crystal	space group	case	functional	remark	result	experimental value
MnGeP2	I-42d	-	r2SCAN0	-	enthalpy of formation -0.35 eV atom⁻¹	-
CaAlSiN3	#9	-	GGA-PBEsol	-	enthalpy of formation -1.43 eV atom⁻¹	-
rock-salt LaS	Fm-3m	-	vdW-DF2	-	TO(Γ) frequency 232 1/cm	-
CaTe2O5	P21/c	-	HSE06, corrected for spin-orbit coupling	-	calculated minimum vertical gap between the valence and conduction bands 4.94 eV	-
sulvanite Cu3VS4	-	-	r2SCAN+rVV10	without LO-TO splitting	top zone-centre optical mode 451 1/cm	-
europium iron garnet (Eu3Fe5O12)	-	-	PBE+U	-	enthalpy of formation -2.29 eV atom⁻¹	-
akimotoite (MgSiO3)	-	-	r2SCAN+rVV10	-	cell volume per atom 8.7 Å³ per atom	volume = 8.75 Å³/atom (diffraction)
CsVO3	#57	-	r2SCANh	-	lattice parameter a 5.455 angstrom; unit-cell parameter b 12.291 angstrom; c-axis lattice parameter 5.767 angstrom	a = 5.393, b = 12.249, c = 5.786 Å (diffraction, on the paper's own axes)
B27 FeB	-	-	B3LYP	-	rigidity modulus μ of the isotropic aggregate 117 GPa; polycrystalline elastic modulus E 275 GPa; Poisson coefficient ν in the isotropic approximation 0.177; C11 250 GPa; C12 49.7 GPa; C13 67.9 GPa	Young's modulus = 343 GPa (298 K), Poisson's ratio = 0.15
AuTeI	#14	-	r2SCAN+D3	-	enthalpy of formation -0.13 eV atom⁻¹	-
Cs3Sb2Br9	#164	-	LAK	-	cell volume per atom 38.4 Å³ per atom	volume = 37.80 Å³/atom (diffraction)
Cs2CuNbSe4	#70	-	r2SCAN+D3	-	enthalpy of formation -1.14 eV atom⁻¹	-
PtHg2	#123	-	vdW-DF3-opt2	-	cell volume per atom 22.4 Å³ per atom	volume = 21.33 Å³/atom (diffraction)
CaAl2Si2O7(OH)2·H2O	#63	-	r2SCANh	-	calculated minimum vertical gap between the valence and conduction bands 7.05 eV	-
RbCoF3	#221	after r2SCAN+U structural relaxation	r2SCAN+U with independent particles and r2SCAN+U's gap, at long wavelengths	-	refr. index 1.58; optical anisotropy Δn 0.00109	refractive index = 1.511 (at 589 nm)
otavite (CdCO3)	#167	-	B3LYP, Reuss's bound, as under hydrostatic pressure	-	incompressibility 90 GPa	bulk modulus = 97 GPa
Na2CdGe2Se6	Cc	-	r2SCANh	-	calculated minimum vertical gap between the valence and conduction bands 2.54 eV	-
spinel ZnCo2O4	-	-	HSEsol	-	enthalpy of formation -1.55 eV atom⁻¹	-
Cu3CdTi4O12	#204	-	PBE+D3	of the electrons alone, at long wavelengths	refr. index 3.28; optical anisotropy Δn 0.000	-
rhombohedral SbI3	-	-	HSEsol	-	calculated bandgap 2.64 eV	band gap = 2.1 eV (single crystal, 295 K, optical absorption)
cubic double perovskite Ba2YbTaO6	-	-	revPBE+D3	-	calculated bandgap 0.07 eV	-
tolbachite (CuCl2)	-	-	r2SCAN+rVV10	-	enthalpy of formation -0.80 eV atom⁻¹	formation enthalpy = -220.1 kJ/mol (298 K)
rock-salt RbF	Fm-3m	-	B3LYP	-	static εr 6.9	static permittivity = 6.5 (table mostly at 300 K)
defect chalcopyrite HgGa2S4	-	-	HSE06	-	calculated bandgap 2.66 eV	band gap = 2.84 eV (single crystal, photoelectric measurements)
γ-CuCl	-	-	vdW-DF-cx	without LO-TO splitting	top zone-centre optical mode 162 1/cm	highest zone-centre phonon = 166 cm⁻¹ (4.2 K, inelastic neutron scattering)
Cs2HgSe2	#55	-	r²SCAN	-	lattice parameter a 8.317 angstrom; unit-cell parameter b 10.464 angstrom; c-axis lattice parameter 4.799 angstrom	a = 8.185, b = 10.33, c = 4.711 Å (single crystal, 100 K, single-crystal X-ray diffraction, on the paper's own axes)
Ni3(BO3)2 kotoite	-	-	revPBE+D3	D3 may have made this false	electronic part of the relative permittivity (εel) 6.17	-
L12 FeNi3	-	-	GGA-PBEsol	-	C33 317 GPa; C44 150 GPa; C66 150 GPa	C44 = 124 GPa (298 K)
NaBO2	#167	-	optB88-vdW	-	lattice parameter a 11.927 angstrom; c-axis lattice parameter 6.339 angstrom	a = 11.93, c = 6.46 Å
Li2PbGeS4	#121	with r2SCAN cell and atomic positions	G₀W₀@PBE	-	calculated minimum vertical gap between the valence and conduction bands 3.36 eV	-
TlBiS2	#166	-	HSEsol	-	calculated bandgap 0.70 eV	band gap = 0.4 eV
Zr5Pb3	#193	-	r2SCAN+D3	-	lattice parameter a 8.582 angstrom; c-axis lattice parameter 5.827 angstrom	a = 8.53 Å (Mn5Si3 type)